Computed values

crystal, space group, case, method, remark, theoretical direct band gap [eV], expt.
Cd6S3TeSe2, P31m, "(10-10) surface, 6.5 Å film", r2SCAN meta-GGA, -, 2.165, -
monoclinic HZO, P21/c, "(001)-oriented surface, t_film = 10.7 Å", HSE06@PBE, -, 5.416, -
tetragonal Tl2CdSnTe4, I-42m, -, PBE0@PBE, -, 1.664, -
Al2SeS, R3m, -, optB88-vdW, -, 2.505, -
α-quartz SiO2, P3221, "(0001) surface, 9.2 Å film", DFT (PBE), -, 3.631, "bulk SiO2 (P42/mnm): optical gap = 8.75 eV (single crystal, 290 K, optical absorption threshold)"
Ga2AlP3, -, "(010) thin film, slab thickness ca. 12 Å, Miller indices {110} referred to the underlying cubic lattice", r2SCAN meta-GGA, -, 2.054, -
BaCaF4, R-3m, "(11-20) surface, 6.2 Å film", PBE0@PBE, -, 7.945, -
LiCuClBr, P3m1, -, HSE06 hybrid DFT, -, 3.200, -
magnesium metagermanate ilmenite, -, -, PBE0@PBE, -, 6.585, "MgGeO3 (Pbca): optical gap = 5.68 eV (polycrystal, 295 K, diffuse reflectance)"
trigonal Sn2GeSi, P3m1, "(11-20)-oriented surface, film thickness: 4.2 Å, termination: H", r2SCAN meta-GGA, -, 2.895, -
trigonal MgZn2S3, P3m1, "(11-20)-oriented surface, t_film = 5.8 Å", DFT (PBEsol), -, 2.658, -
BaAgAs, P63/mmc, "(11-20) surface, 9.1 Å film", HSE06+D3(BJ), -, 0.973, -
α-PbO2-type germanium dioxide, Pbcn, "(001)-oriented surface, t_film = 7.3 Å", DFT (PBE), -, 2.063, "bulk GeO2 (rutile, P42/mnm): band gap = 4.68 eV (10 K, optical absorption)"
InGaN2, -, "(11-20) thin film, ~8 Å thick, indexed on the ordered crystal's axes, outermost In replaced by Y", HSE06@PBE, -, 2.300, -
aluminum phosphide, -, "(110) thin film, ≈12 Å thick, P → N substitution at the outermost P sites", HSE06@PBE, -, 1.318, -
tetragonal K2PtH4, I4/mmm, "(100)-oriented surface, t_film = 8.5 Å", HSE06@PBE, -, 3.949, -
rhombohedral cadmium chloride, R-3m, "free-standing 2D crystal, layer number N = 1", HSE06 hybrid DFT, -, 5.189, "bulk CdCl2 (R-3m): band gap = 6.4 eV (single crystal, near-normal-incidence reflectance)"
trigonal MgZnTe2, P3m1, -, HSE06@PBE, -, 2.077, -
orthorhombic In2GaAsSb2, Imm2, "(010)-oriented surface, t_film = 6.7 Å", DFT (PBE), doubtful: the gap is so narrow that the bands may be crossed or inverted, 0.273, -
orthorhombic magnesium germanium nitride, Pna21, "(100)-oriented surface, t_film = 5.5 Å", HSE06@PBE, -, 2.791, "MgGeN2 (Pna21): band gap = 4.28 eV (film, optical transmittance)"
tetragonal bismuth oxytelluride, I4/mmm, "(101)-oriented surface, t_film = 11.4 Å", r2SCAN+D4, -, 1.082, -
zinc-blende hafnium carbide, -, -, HSE06@PBE, -, 0.883, -
monoclinic InGa2Al2As5, Cm, -, HSE06 hybrid DFT, -, 1.331, -
monoclinic WMoS2Se2, Cm, "free-standing 2D crystal, 2-layer slab", PBE+D3(BJ), -, 1.381, "WMoS2Se2 (alloy, P63/mmc): optical gap = 1.74 eV (nanostructure, UV-Vis absorbance)"
InTaS2Se2, P21/c, "(001) surface, 9.5 Å film", rev-vdW-DF2, doubtful: the gap is so narrow that the bands may be crossed or inverted, 0.463, -
orthorhombic In3Ga2As4Sb, Imm2, "(100)-oriented surface, t_film = 8.5 Å", DFT (PBEsol), -, 0.725, -
cubic cesium iodide, Fm-3m, "(110)-oriented surface, t_film = 10.8 Å", SCAN, -, 4.186, bulk CsI (Pm-3m): band gap = 6.2 eV
scheelite strontium tungstate, I41/a, -, HSE06@PBE, -, 6.348, -
6H-zinc sulfide, P63mc, "(10-10)-oriented surface, t_film = 7.8 Å", HSE06@PBE, -, 1.990, "bulk ZnS (6H, P63mc): band gap = 3.84 eV"
trigonal MoSeTe, P-3m1, "free-standing 2D crystal, layer number N = 1", DFT-LDA, -, 1.320, -
wurtzite cadmium telluride, P63mc, "(11-20)-oriented surface, t_film = 9.3 Å", DFT (PBE), -, 1.573, "CdTe (P63mc): band gap = 1.47 eV (film, UV-Vis absorption)"
zinc-blende ZnSe, F-43m, -, HSE06 hybrid DFT, -, 2.289, band gap = 2.67 eV (zincblende)